Calculated properties

Calculations on TiSiCSn [Pmn2_1, #31] with MACE-MPA-0 (machine-learned potential) (remark: doubtful: it relaxed to a cell whose proportions differ from the given one's by over 8%) yield a cell volume per atom of 15 Å³ per atom.

With PET-OMat-S (machine-learned potential), we obtain for Bi2RuFeO6 [R3, #146] (+2% (0001) biaxial strain) a cell volume per atom of 13 Å³ per atom.

With DFT-LDA, we obtain for TaTiCrC [P-3m1, #164] a cell volume per atom of 12 Å³ per atom.

Calculations on CdS [P3m1, #156] (-3% (0001) biaxial strain) with Stillinger-Weber (force field) yield a cell volume per atom of 24 Å³ per atom. When unstrained CdS (F-43m) is measured, the volume is 24.81 Å³/atom (diffraction).

Calculations on In2SbAs [Pmm2] with DFT-LDA yield a cell volume per atom of 31 Å³ per atom.

Calculations on CuBiO2 [Immm, #71] (-1.5% (010) biaxial strain) with r2SCAN meta-GGA yield a cell volume per atom of 16 Å³ per atom.

Calculations on rhombohedral Bi with r2SCAN meta-GGA yield a cell volume per atom of 37 Å³ per atom. In the lab, it shows a volume of 34.99 Å³/atom (4 K, diffraction).

Calculations on CsCl-type TiCo with DFT (PBE) yield a cell volume per atom of 13 Å³ per atom.

With GFN1-xTB (tight binding), we obtain for GeSi3 [P3m1, #156] a cell volume per atom of 23 Å³ per atom.

Calculations on fcc Pd with DFT (PBE) yield a cell volume per atom of 15 Å³ per atom. Measurements on it find a volume of 14.71 Å³/atom (diffraction).

Calculations on Sr2SnTiO6 [I4/m, #87] (-1% (100) biaxial strain) with DFT (PBEsol) yield a cell volume per atom of 12 Å³ per atom.

Calculations on Ge3C [P3m1] (+2.4% biaxial strain in the (10-10) plane) with PET-OMAD-S (machine-learned potential) yield a cell volume per atom of 17 Å³ per atom.

With DFT (PBEsol), we obtain for Sr2HfRuO6 [I4/m, #87] a cell volume per atom of 13 Å³ per atom.

With PBE+rVV10L, we obtain for P4As [I4/mmm, #139] a cell volume per atom of 18 Å³ per atom.

Calculations on ZrSe2 [P2_1/c, #14] with DFT-LDA yield a cell volume per atom of 22 Å³ per atom.

With DFT (PBEsol), we obtain for CdZnH2F2 [Cmmm, #65] (under an applied pressure of 5 GPa) a cell volume per atom of 11 Å³ per atom.

With PET-OMAD-S (machine-learned potential), we obtain for R8 Si [R-3] (at 7.5 GPa) a cell volume per atom of 16 Å³ per atom. When Si (Fd-3m) at ambient pressure is measured, the volume is 20.02 Å³/atom (298 K, diffraction).

Calculations on CeCo2Ge2 [I4/mmm, #139] with DFT (PBEsol) yield a cell volume per atom of 16 Å³ per atom.

Calculations on PbNbO3 [Pm-3m, #221] with PET-OMAD-S (machine-learned potential) yield a cell volume per atom of 13 Å³ per atom.

With PET-OMAD-S (machine-learned potential), we obtain for ZrTaTi2Si4 [Cmmm, #65] a cell volume per atom of 15 Å³ per atom.

With PBE+D3(BJ), we obtain for Ga [Fmmm, #69] a cell volume per atom of 19 Å³ per atom. As measured, Ga (Cmcm) has a volume of 18.68 Å³/atom (257 K, diffraction).

Calculations on Sr3ZrTi2O9 [P4/mmm, #123] (-1.5% (001) biaxial strain) with PET-OMAD-S (machine-learned potential) yield a cell volume per atom of 12 Å³ per atom.

Calculations on W2CoNi [P4/mmm, #123] with DFT (PBEsol) (remark: not the ground state) yield a cell volume per atom of 13 Å³ per atom.

Calculations on gamma′-TaCo3 (+3% (111) biaxial strain) with EAM (force field) yield a cell volume per atom of 13 Å³ per atom. As measured, unstrained TaCo3 (Pm-3m) has a volume of 12.36 Å³/atom (diffraction).

Calculations on In2PAs [P-4m2, #115] with GFN1-xTB (tight binding) yield a cell volume per atom of 27 Å³ per atom.

Calculations on Bi2Te3 [R-3m] with GFN1-xTB (tight binding) yield a cell volume per atom of 30 Å³ per atom. In experiments on it, the volume is 33.95 Å³/atom (diffraction).

Calculations on wolframite-type MgWO4 [P2/c, #13] (-1% (010) biaxial strain) with r2SCAN meta-GGA yield a cell volume per atom of 11 Å³ per atom. In experiments on unstrained MgWO4 (P2/c), the volume is 10.98 Å³/atom (diffraction).

Calculations on Ge3N4 [P31c, #159] with DFT (PBEsol) yield a cell volume per atom of 12 Å³ per atom.

With vdW-DF, we obtain for LiH [P6_3/mmc, #194] a cell volume per atom of 10 Å³ per atom. As measured, LiH (Fm-3m) has a volume of 8.45 Å³/atom (diffraction).

Calculations on GeSb2Te4 [I-4m2, #119] with r2SCAN meta-GGA yield a cell volume per atom of 32 Å³ per atom.

With DFT (PBE), we obtain for Cr2PAs [Pmn2_1, #31] a cell volume per atom of 13 Å³ per atom.

With r2SCAN meta-GGA, we obtain for Ca3PBi [P-6m2, #187] a cell volume per atom of 36 Å³ per atom.